First-principles data

PET-OMat-S (machine-learned potential) gives ZrNb3C2N2 (P4/mmm, #123) a formation energy of -0.93 eV per atom.
HSE06 gives the As_N defect (site 2 of 6) in ScGa5N6 (P3m1, #156) (1 in every 18 substituted) a calculated largest energy gap near the Fermi level of 2.210 eV and a calculated energy gap between occupied and unoccupied states of 2.210 eV.
PBEsol gives the Si_Ga defect (next to 4 As) in InGa2NAs2 (Imm2, #44) (25% Si doping) an average DOS within approximately ±0.4 eV of the Fermi level of 0.194 states/eV per atom.
HSE06 gives InAl4N4As (I-4) a calculated E_gap of 2.59 eV.
r2SCAN predicts that CrAl2 (Cmcm, #63) has an a-axis lattice constant of 3.140 Å, a cell length b of 13.02 Å and a length of lattice vector c of 4.142 Å.
CAM-B3LYP gives the Sb_Cu defect in chalcopyrite copper aluminium disulphide (1 in every 10 substituted) a calculated largest energy gap near the Fermi level of 4.564 eV and a calculated energy gap between occupied and unoccupied states of 4.564 eV. In experiments on undoped CuAlS2 (I-42d), the band gap is 3.49 eV (300 K, optical).
r²SCAN+SOC predicts that the V_Ru^{0} defect (site 2 of 3) in Ru7IrSi8 (Fmmm, #69) (cell size N_atoms = 32) (remark: doubtful) has an average DOS within approximately ±0.4 eV of the Fermi level of 0.170 states/eV per atom.
HSE06 gives the V_Ca^{0} defect in Ca3Ru4Ga4 (I-43m, #217) (supercell size: 33 atoms, reference: pure elements) (remark: doubtful: it includes the strain energy of another functional's geometry) a defect formation enthalpy ΔHf of 3.32 eV.
PBEsol gives a (110) slab of Fe2Si (diiron silicide) (P4/mmm, #123) (film thickness 7.8 Å) an average DOS within approximately ±0.2 eV of the Fermi level of 1.006 states/eV per atom, a near-EF spin polarization of -16.37 % and a largest atomic spin magnetic moment of 2.712 μ_B.
r2SCAN predicts that FePdNi3 (P-1) has a formation energy of -0.05 eV per atom.
HSE06 predicts that SrO3 (Aea2) has a formation energy of -1.38 eV per atom.
LDA gives Ca3Mg2In3 (010) (Immm, #71) (film thickness 12.3 Å) an E_vac − EF of 2.70 eV.